Calculated properties

## In$_2$AlPAs$_2$ [P3m1], Pb substitutional on In (Pb$_\text{In}$) (next to 1 As and 3 P), 1 in 8
PBEsol+D3(BJ) results
remark: doubtful: the moment doesn't fit the electron count, so bands are partly filled on this k-mesh
computed highest occupied to lowest unoccupied eigenvalue gap: 0.000 eV

## GeSi5 [Imm2], Mg substituting for Si (next to 2 Ge and 2 Si), 1 in 25
DFT (PBE) results
cell length a: 3.907 Å
b: 11.70 Å
c-axis lattice parameter: 5.580 Å
mean distance between the dopant and its 4 nearest neighbours: 2.580 Å
ΔV/V (per-atom volumes): 1.708 %

## ordered Mg$_{0.5}$Hg$_{0.5}$I$_2$ [P2$_1$/m]
PET-OMAD-S+D3(BJ) (machine-learned potential) results
remark: without LO-TO splitting
highest phonon wavenumber at q = 0 (without LO–TO splitting): 298 cm-1

## Zr$_6$CN$_3$ [R3], S substitutional on N (S$_\text{N}$) (site 3 of 3), 1 in 9
DFT (PBE) results
substitution energy E$_{sub}$: 0.76 eV

## ordered Cd$_{0.25}$Zn$_{0.75}$Se$_{0.25}$S$_{0.5}$Te$_{0.25}$ [Pmm2]
DFT (PBE) results
mixing enthalpy with respect to Pmm2 CdZn$_3$Se$_3$Te and Pmm2 CdZn$_3$S$_3$Te: 5.940 meV per atom

## Ti$_5$Pd$_3$Si$_8$ [Pm]
DFT (PBEsol) results
heat of formation: -0.64 eV/atom

## orthorhombic tridymite (silicon(IV) oxide) [C222$_1$], (110) face, 4.4 Å film
PBE+D3 results
remark: doubtful: it includes the strain energy of another functional's geometry
surface energy σ: 0.69 J m-2
experimental value: SiO2 (amorphous): mean surface energy 0.27 J/m² (surface enthalpy)

## MoGaAs(100) [I4mm], 6.6 Å film
DFT (r2SCAN) results
density of states within about 0.2 eV of the Fermi energy: 0.701 states/eV per atom

## ordered In$_{0.75}$Ga$_{0.25}$Se$_{0.75}$S$_{0.25}$ [P3m1], neutral antisite Se on the S sublattice (Se$_\text{S}$), 32-atom cell
r²SCAN+D3(BJ)-ATM results
computed largest gap near E$_F$: 0.919 eV
computed highest occupied to lowest unoccupied eigenvalue gap: 0.919 eV

## VNbC2 [P-6]
DFT (PBE) results
density of states within about 0.4 eV of the Fermi energy: 0.519 states/eV per atom

## In4AlSb2As3 [C2]
DFT-LDA results
remark: doubtful: it includes the strain energy of another functional's geometry
heat of formation: -0.15 eV/atom

## TaSe$_2$ (tantalum(IV) selenide) [P6$_3$/mmc], freestanding sheet, 4 layers
rVV10 results
E$_{vac}$ − E$_F$: 5.52 eV
experimental value: TaSe2 (P63/mmc): work function 5.5 eV (film, 4 layers, in-situ ultraviolet photoemission)

## ordered Ta$_{0.5}$Nb$_{0.5}$Cl$_4$ [C2]
DFT (r2SCAN) results
effective mass of electrons: 2.31 m_0

## Sc$_2$O$_3$ (scandium sesquioxide) [R-3c], (0001) face, 7.1 Å film
DFT (PBE) results
EA: 3.61 eV

## Fe$_3$CoPdNi(010) [Amm2], 7.4 Å film
DFT (PBE) results
surface energy σ: 2.11 J m-2

## CuBiOTe [P4/nmm]
DFT (PBE) results
cell length a: 4.054 Å
c-axis lattice parameter: 9.719 Å
D$_{calc}$: 8.654 g cm⁻³
average nearest-neighbor distance: 2.519 Å
minimum nearest-neighbour distance: 2.370 Å
experimental value: a = 4.035, c = 9.516 Å (polycrystal, X-ray diffraction)

## PbGe [F-43m], (110) surface, 11.4 Å film
DFT (PBEsol) results
remark: doubtful: it includes the strain energy of another functional's geometry
surface energy σ: 0.63 J m-2

## GaBP$_2$(11-20) [P3m1], 3.5 Å film
DFT (PBE) results
ionisation energy: 5.57 eV

## ordered WS$_{0.25}$Se$_{1.75}$ [Cm], freestanding sheet, 1 layer
r²SCAN+D3(BJ) results
heat of formation: -0.57 eV/atom

## LaAlO$_3$ (lanthanum aluminium oxide) [I4/mcm], (100) face, 10.8 Å film
DFT (PBE) results
ionisation energy: 6.13 eV

## ordered Ge$_{0.375}$Sn$_{0.375}$Si$_{0.25}$ [Cm]
PET-MAD-S 1.6 (machine-learned potential) results
arithmetic mean of the Voigt and Reuss shear moduli: 26.61 GPa
Young's modulus (Voigt–Reuss–Hill average): 68.54 GPa
highest phonon frequency at q = 0 for the cell used in the calculation: 366.6 cm-1
mixing enthalpy with respect to Cm Ge$_3$Si$_5$ and Cm Ge$_3$Sn$_5$: 47.03 meV per atom

## Li2ZrF6 [P-31m], neutral Li vacancy, 27-atom cell, from the pure elements
DFT (PBEsol) results
E$_{form}$: 7.45 eV

## PbSi$_5$C$_6$ [P3m1], Al substitutional on Si (Al$_\text{Si}$) (site 3 of 5), 1 in 15
DFT (r2SCAN) results
remark: doubtful
net spin magnetisation per cell: 0.280 Bohr magnetons
largest on-site spin moment: 0.044 Bohr magnetons

## Ba$_3$In$_2$O$_6$(101) [I4/mmm], 12.4 Å film
vdW-DF2 results
EA: 3.53 eV

## HfSnO4 [Cmmm], (100) surface, 10.2 Å film
DFT (r2SCAN) results
surface energy σ: 1.26 J m-2

## Ge$_3$Bi$_3$SbAs$_2$Se$_{12}$, freestanding sheet
DFT (PBEsol) results
remark: doubtful
E$_{vac}$ − E$_F$: 4.78 eV

## monoclinic aluminium trichloride [C2/m, #12], isolated sheet, 3 ML
TPSS results
ionisation energy: 7.88 eV

## RuRhAl$_2$, (110)-cut slab, about 10 Å thick
vdW-DF-cx results
density of states within about 0.2 eV of the Fermi energy: 0.580 states/eV per atom

## ordered InP$_{0.5}$As$_{0.5}$ [P3m1], neutral P-site vacancy (V$_\text{P}$) (site 2 of 2), 32-atom cell, from the pure elements
PET-OMat-S (machine-learned potential) results
E$_{form}$: 2.14 eV

## Au$_3$Ag [C2/m]
DFT (PBEsol) results
cell length a: 9.534 Å
b: 2.877 Å
c-axis lattice parameter: 5.000 Å
D$_{calc}$: 17.17 g cm⁻³
average nearest-neighbor distance: 2.870 Å
∠(a, c) of the conventional cell: 99.72 deg

## WTi$_3$Se$_5$S$_3$ [P3m1]
rVV10 results
heat of formation: -0.95 eV/atom

## CaN$_2$ (calcium pernitride) [I4/mmm], (100) face, 8.9 Å film
DFT (r2SCAN) results
average nearest-neighbor distance: 1.623 Å
slab thickness between the outermost nuclei: 7.364 Å
minimum nearest-neighbour distance: 1.199 Å